{"formula": "InBAsSb", "sg": "Pmm2", "xc": "PET-OMat-S (machine-learned potential)", "remark": "doubtful: it relaxed to a cell whose proportions differ from the given one's by over 8%", "Voigt–Reuss–Hill shear modulus [GPa]": 14.41, "VRH Young's modulus [GPa]": 39.99}
{"formula": "PbZnSSe", "sg": "R3m", "xc": "rev-vdW-DF2", "average electron effective mass [m0]": 0.47}
{"formula": "MoB2", "sg": "P63/mmc", "xc": "PET-OMAD-S (machine-learned potential)", "incompressibility [GPa]": 291, "experiment": "MoB2 (R-3m): bulk modulus = 299 GPa (powder, synchrotron XRD in a diamond anvil cell)"}
{"formula": "ordered Ba0.75Ca0.25", "sg": "Fm-3m", "xc": "PET-OMAD-S (machine-learned potential)", "enthalpy of formation [eV per atom]": 0.01}
{"formula": "PbO", "case": "2D slab, biaxial in-plane strain ε = +3%", "xc": "r2SCAN+rVV10+SOC", "total energy per atom referenced to zero strain [meV per atom]": 13.37, "avg. in-plane σ_2D (tension > 0) [N/m]": 1.725}
{"formula": "Al2Ge4O11", "sg": "P-1", "case": "+0.5% uniaxial deformation along [010]", "xc": "rev-vdW-DF2", "average electron effective mass [m0]": 0.43}
{"formula": "ordered Ga0.6Al0.4P", "sg": "I-4m2", "xc": "PBE", "reciprocal of the direction-averaged inverse hole effective mass [m0]": 0.261}
{"formula": "Pb5C3Ge2", "sg": "I-4m2", "case": "pressurized to 3 GPa", "xc": "BLYP", "DOS within ~0.2 eV of E_F [states/eV per atom]": 0.326}
{"formula": "tetragonal BaTiO3", "case": "biaxially strained by -0.75% in the (100) plane", "xc": "rigid-ion Morse (force field)", "remark": "doubtful", "V/N [Å^3/atom]": 12.7, "experiment": "unstrained BaTiO3 (P4mm): volume = 12.86 Å³/atom (diffraction)"}
{"formula": "CdTiCl6", "case": "2D slab", "xc": "PBE", "conduction band minimum below the vacuum level [eV]": 5.90}
{"formula": "Ga2AlNP2", "sg": "Imm2", "case": "at 5 GPa", "xc": "PBE", "frequency of the lowest Γ-point optical mode (negative values denote imaginary frequencies) [cm-1]": 86.68}
{"formula": "MoS3", "case": "sheet, +1% biaxial strain in its plane", "xc": "HSE06", "ionization potential [eV]": 6.62}
{"formula": "BaGaGeH", "sg": "P3m1", "case": "biaxially strained by +4.5% in the (11-20) plane", "xc": "r2SCAN", "total energy per atom referenced to zero strain [meV per atom]": 25.49, "avg. in-plane stress (+ = tension) [GPa]": 4.010}
{"formula": "GaBAs2", "sg": "P-6m2", "xc": "PET-OMat-S (machine-learned potential)", "remark": "doubtful: it includes the strain energy of another functional's geometry", "enthalpy of formation [eV per atom]": 0.67}
{"formula": "RhAl", "sg": "P-6m2", "case": "using the RhCo cell parameters", "xc": "AM05", "electronic density of states at the Fermi level N(E_F) [states/eV per atom]": 0.573, "Fermi-surface average of v_F [10⁵ m/s]": 6.225}
{"formula": "ordered Ga0.2Al0.8Sb", "sg": "Imm2", "case": "biaxially strained by -0.75% in the (010) plane", "xc": "PET-OMAD-S (machine-learned potential)", "V/N [Å^3/atom]": 28.7}
{"formula": "SrTiO3", "sg": "R3m", "xc": "PBE", "remark": "without LO-TO splitting", "highest-frequency Γ mode without LO–TO splitting [cm-1]": 543, "experiment": "SrTiO3 (cubic perovskite, Pm-3m): highest zone-centre phonon = 546 cm⁻¹ (earlier experimental reports)"}
{"formula": "SnSSe", "sg": "Cm", "case": "biaxially strained by -1% in the (001) plane", "xc": "LDA", "remark": "doubtful: the k-points may have missed a band edge, or a crossing of bands", "average electron effective mass [m0]": 0.34}
{"formula": "IrNi2", "sg": "I4/mcm", "xc": "PBE", "enthalpy of formation [eV per atom]": 0.36}
{"formula": "SrPbZr2O6", "sg": "Pmm2", "xc": "PBEsol", "V/N [Å^3/atom]": 14.3}
{"formula": "CaMnAsBi", "sg": "I4/mmm", "case": "biaxially strained by +1.5% in the (001) plane", "xc": "PBE", "a [Å]": 4.400, "lattice constant c [Å]": 20.61, "volumetric mass density [g/cc]": 6.308, "mean nearest-neighbour distance [Å]": 2.898, "smallest first-neighbour distance of calcium [Å]": 3.340, "first-shell Ca bond distance (max.) [Å]": 3.414}
{"formula": "Ti4FeS8", "sg": "C2/m", "xc": "r2SCAN", "V/N [Å^3/atom]": 17.0, "experiment": "volume = 17.82 Å³/atom (diffraction)"}
{"formula": "Pb2Sc2Se5", "sg": "P-3m1", "case": "ordered, space group P-3m1, 43% unlike pairs", "xc": "PET-OMAD-S (machine-learned potential)", "remark": "doubtful: it includes the strain energy of another functional's geometry", "enthalpy of formation [eV per atom]": -1.08}
{"formula": "Al2AsBi", "sg": "R3m", "case": "on the lattice of Al2SbBi", "xc": "HSEsol", "calculated band-gap energy [eV]": 0.00}